Simulation summary

copper germanide (Cu3Ge) in Pm-3m / DFT (LDA) / density of states within about 0.2 eV of the Fermi level 0.298 states/eV per atom / mean Fermi velocity 10.11 10⁵ m/s
NiSi2 in Fm-3m / DFT-PBE / volume 13.5 Å³/atom; vs experiment: volume 13.17 Å³/atom (diffraction)
Mg3Cd3Zn2O8 in Pmm2, +1.5% (001) biaxial strain / MACE-MPA-0 (machine-learned potential) / energy relative to the unstrained cell 3.649 meV/atom / mean in-plane stress, positive in tension 3.412 GPa
CuSb2GaTe5 in P3m1 / r2SCAN+D3(BJ) (remark: doubtful: it includes the strain energy of another functional's geometry) / energy of formation -0.11 eV/atom
rubidium hexachloroplumbate (Rb2PbCl6) in Fm-3m / PET-OMAD-S (machine-learned potential) (remark: without LO-TO splitting) / top optical phonon 266 cm-1
Al3P2As in I-4m2 / DFT (LDA) (remark: doubtful) / mean electron mass 0.32 m_e
zirconium(IV) sulfide (ZrS2), 2D sheet, uniaxial ε = -0.75% along the shortest lattice translation / DFT (LDA) / energy relative to the unstrained cell 0.668 meV/atom / uniaxial stress, positive in tension -0.604 N/m
MgNi2Ga in Fm-3m / DFT-PBEsol / calculated band gap 0.00 eV
Ga7AlSb8 in Pmm2, -2.4% (001) biaxial strain, out-of-plane dimension fixed / DFT-PBEsol (remark: doubtful) / mean electron mass 0.03 m_e
GeSi3O8 in P321, P321 ordering, 12% unlike pairs / PW91 / calculated band gap 4.03 eV
AlCu in P4/mmm, -1% (110) biaxial strain / DFT-PBEsol / lowest optical phonon at the zone centre (negative if imaginary) 242.1 cm⁻¹
MgZn5O6 in P-4m2, uniaxially strained by -0.75% along [100] / PBE0@PBE / calculated band gap 3.37 eV
zinc-blende gallium(III) arsenide in F-43m, +3% (001) biaxial strain, out-of-plane dimension fixed / MACE-MPA-0 (machine-learned potential) / energy relative to the unstrained cell 16.52 meV/atom / mean in-plane stress, positive in tension 3.420 GPa
Mg3B2Se6 in Pnnm / DFT-PBE / hole mass (harmonic mean over directions) 0.975 m_e
RbBiSe2 in R-3m / MACE-MPA-0 (machine-learned potential) / bulk modulus 30 GPa
Tl4GeSnF12 in P-3m1 / DFT-PBE / calculated smallest direct gap 4.123 eV
Sr2TiRuO6 in P4/mmm, at the lattice parameters of Ba2TiRuO6 / MACE-MPA-0 (machine-learned potential) (remark: without LO-TO splitting) / top optical phonon 570 cm-1
MgFeNi3Al5 in P3m1 / DFT-PBE / energy of formation -0.39 eV/atom
niobium(V) oxychloride (NbOCl3) in P42/mnm, at 4.5 GPa / DFT (LDA) / volume 18.4 Å³/atom; vs experiment: NbOCl3 (P42/mnm) at ambient pressure: volume 23.40 Å³/atom (diffraction)
CaMnSe2 in I41/amd / DFT (LDA) (remark: doubtful: it includes the strain energy of another functional's geometry) / energy of formation -0.97 eV/atom
zinc-blende SiGe in F-43m / DFT-PBEsol / volume 21.2 Å³/atom
GeBiSb3Te7 in P3m1 / HSE03 / calculated band gap 0.60 eV
InGaAl2Sb4 in P1, P1 ordering, 58% unlike pairs / DFT-PBE / volume 31.6 Å³/atom
wurtzite magnesia / rigid-ion Morse (force field) / volume 12.1 Å³/atom; vs experiment: MgO (Fm-3m): volume 9.31 Å³/atom (296 K, diffraction)